First-principles data

## HgZn4S3Se2 (space group R3m)
DFT-PBEsol results
ρ: 5.487 g cm⁻³
mean nearest-neighbour (NN) spacing: 2.364 Å
length of lattice vector a: 3.933 Å
lattice constant c: 48.55 Å
mean distance d_avg of the 4 nearest atoms from the Hg site: 2.534 Å

## wurtzite MgTe
LDA (VWN) results
electron band mass: 0.16 mₑ

## Ta3Mo3N4 (space group P4mm)
DFT-r2SCAN results
lowest optical phonon frequency at Γ (imaginary shown as negative): 74.07 cm-1

## beta-Y2Si2O7 (space group C2/m), -0.8% biaxial strain in the (100) plane
DFT-PBE results
average volume per atom: 13.2 Å³/atom
observed: unstrained Y2Si2O7 (C2/m): volume 12.91 Å³/atom (100 K, diffraction)

## SnGe5 (space group C2/m), -1% biaxial strain in the (001) plane
DFT (LDA) results
ΔE vs. the undeformed cell: 2.063 meV/atom
average in-plane stress (tensile positive): -1.425 GPa

## La2AlAs3 (space group P-6m2), at 2 GPa
DFT-PBEsol results
mean density of states in a window of roughly ±0.2 eV centred on EF: 0.525 states/eV per atom

## Ca2ZrTiO6 (space group P4/mmm)
SCAN results
remark: doubtful: the step to a band edge, which was taken from another method's bands, may not hold here
calculated band gap: 2.13 eV

## CdCu2O3 (space group P3m1)
DFT-PBE results
average volume per atom: 13.3 Å³/atom

## MoSSe, sheet, +2.4% uniaxial strain along a shortest lattice vector
DFT-PBE results
remark: without LO-TO splitting
highest Γ-point phonon frequency: 425 cm-1

## Al3TaO7 (space group C2221)
DFT-PBEsol results
electron band mass: 0.73 mₑ

## antifluorite Rb2Te (space group Fm-3m)
LAK results
remark: without LO-TO splitting
highest Γ-point phonon frequency: 87 cm-1

## Co2Ni (space group Cm), +2% uniaxial strain along [001]
DFT-PBEsol results
mean density of states in a window of roughly ±0.2 eV centred on EF: 0.952 states/eV per atom
DOS spin polarization near EF: -68.60 %
maximum local spin moment: 1.630 μB
ΔE vs. the undeformed cell: 3.341 meV/atom
axial stress under uniaxial loading (tensile positive): 5.295 GPa

## baddeleyite-type HfO2, -2.25% biaxial strain in the (001) plane, other dimensions held
vdW-DF-cx results
remark: doubtful
hole effective mass (harmonic mean over directions): 3.506 mₑ

## Sn2ZrTiO6 (space group P4mm)
MACE-MPA-0 (machine-learned potential) results
remark: doubtful: it relaxed to a cell whose proportions differ from the given one's by over 8%; without LO-TO splitting
highest Γ-point phonon frequency: 872 cm-1

## Ca2WVO6 (space group P21/c)
PBE+U results
magnetic moment: 0.00 μ_B/atom

## Ga5InAs6 (space group P3m1)
PET-OMat-S (machine-learned potential) results
average volume per atom: 24.8 Å³/atom

## scacchite (MnCl2) (space group R-3m)
rev-vdW-DF2 results
remark: not the ground state
calculated band gap: 1.42 eV

## matlockite (PbFCl)
DFT-PBE results
average volume per atom: 21.0 Å³/atom
observed: volume 20.31 Å³/atom (diffraction)

## InGa3P3As (space group P3m1)
GFN1-xTB (tight binding) results
C44: 28.19 GPa
ν_VRH: 0.285
hardness (Vickers, empirical estimate): 5.238 GPa
longitudinal wave speed cL in a polycrystal: 5.138 km s⁻¹
transverse elastic wave velocity in the polycrystal: 2.817 km s⁻¹
θD^el: 327.1 K

## InGa3O6 (space group R3)
HSE06@PBE results
calculated band gap: 3.39 eV
observed: (In0.25Ga0.75)2O3 (alloy): band gap 4.55 eV (film)

## Hf4Al2CN (space group P-3m1)
PET-OMat-S (machine-learned potential) results
average volume per atom: 16.3 Å³/atom

## HfTi7Si8 (space group Pm), -1% uniaxial strain along [010]
MACE-MPA-0 (machine-learned potential) results
average volume per atom: 15.0 Å³/atom

## BaB2SnO6 (space group R-3)
HSEsol results
calculated smallest direct gap: 5.934 eV

## Pb3CdSn2S6 (space group Cmmm)
DFT (LDA) results
calculated band gap: 0.00 eV